Calculated properties

Compound & Space group & System & Theory & Result & lab value \\
\hline
rhombohedral KNiP3O9 & R3, no. 146 & - & r2SCAN+U & formation energy -2.35 eV/atom & - \\
Te7SCl2 & Cm & start: r²SCAN & G0W0@r2SCAN & least direct gap by G0W0 from r2SCAN 1.82 eV; excess of the least direct gap over the band gap by G0W0 from r2SCAN 0.31 eV & - \\
triclinic Mn3(TeO3)4 & P-1, no. 2 & - & r2SCAN+U & formation energy -1.45 eV/atom & - \\
orthorhombic K3NbO2(O2)2 & Imm2, no. 44 & - & r2SCAN+rVV10 & magnetic moment 0.00 μB/atom & - \\
perovskite-type CeRh3B & - & (100) slab & r2SCAN meta-GGA & surface energy 1.89 J/m2 & - \\
tetragonal ordered HoOBr0.6Cl0.4 & P4/n, no. 85 & - & a learned potential, harmonic, on a structure that the potential relaxed and DFT didn't & lowest optical phonon at Γ (negative if imaginary) by a learned potential 6 cm⁻¹; highest phonon at Γ without the LO shift by a learned potential 606 cm⁻¹; lowest phonon among the waves that double the cell (negative if imaginary) by a learned potential 4 cm⁻¹; most imaginary phonon (negative, or 0 if there is none) by a learned potential 0 cm⁻¹; top of the phonon spectrum by a learned potential 635 cm⁻¹; mean phonon frequency by a learned potential 239 cm⁻¹ & - \\
AcBiTe & Pnma & - & HSE06 hybrid DFT & theoretical band gap 0.81 eV & - \\
tetragonal Mn2OTe & P4/mmm, no. 123 & - & r2SCAN meta-GGA & largest atomic moment 3.80 μB; magnetisation 0.00 T; lead of parallel spins over the best other order -286 meV per magnetic atom & - \\
ganomalite (Ca5Pb9MnSi9O33) & - & - & r2SCAN meta-GGA & formation energy -2.58 eV/atom & - \\
rhombohedral UIrO6 & R-3, no. 148 & - & r2SCAN+U & volume 14.4 Å³/atom & - \\
Ti4C3S & P3m1 & no spin & r2SCAN meta-GGA & bulk modulus 218 GPa & - \\
Ti2NiP2 & Cmc21 & - & r2SCAN meta-GGA & volume 14.0 Å³/atom & - \\
alpha-Rb2Te & - & - & an optimally tuned hybrid (PBE-based, with a spin-orbit correction) & theoretical excess of the least direct gap over the band gap, by the optimally tuned hybrid 0.00 eV & - \\
α-USi2 & - & - & r2SCAN meta-GGA & volume 18.6 Å³/atom & volume 18.14 Å³/atom (diffraction) \\
triclinic SrSiB2O6 & P1, no. 1 & - & r2SCAN meta-GGA & volume 10.3 Å³/atom & - \\
tetragonal LiLaAl3 & I4mm, no. 107 & - & r2SCAN meta-GGA & shear modulus 42 GPa; Young's modulus 102 GPa & - \\
CaZn2N2 & P-3m1 & - & r2SCANh & magnetic moment 0.00 μB/atom & - \\
orthorhombic Ce2Ru5Si4 & Fmmm, no. 69 & - & r2SCAN meta-GGA & volume 17.1 Å³/atom & - \\
orthorhombic TlCu2VS4 & Ama2, no. 40 & - & r2SCAN+rVV10 & magnetic moment 0.00 μB/atom & - \\
orthorhombic Sc3In & Pmmn, no. 59 & - & r2SCAN meta-GGA & volume 23.2 Å³/atom & Sc3In (P63/mmc): volume 23.13 Å³/atom (diffraction) \\
Li3FeSe2I2 & Pmc21 & - & r2SCAN+rVV10 & formation energy -1.03 eV/atom & - \\
Sc2FeCo3 & R-3m & - & GGA-PBE & magnetic moment 0.75 μB/atom & - \\
rhombohedral NiMnF6 & R-3, no. 148 & - & r2SCAN+U & theoretical least direct gap 3.00 eV & - \\
orthorhombic K3GaAs2 & Ibam, no. 72 & - & r2SCAN meta-GGA & electronic permittivity by r2SCAN 6.52 & - \\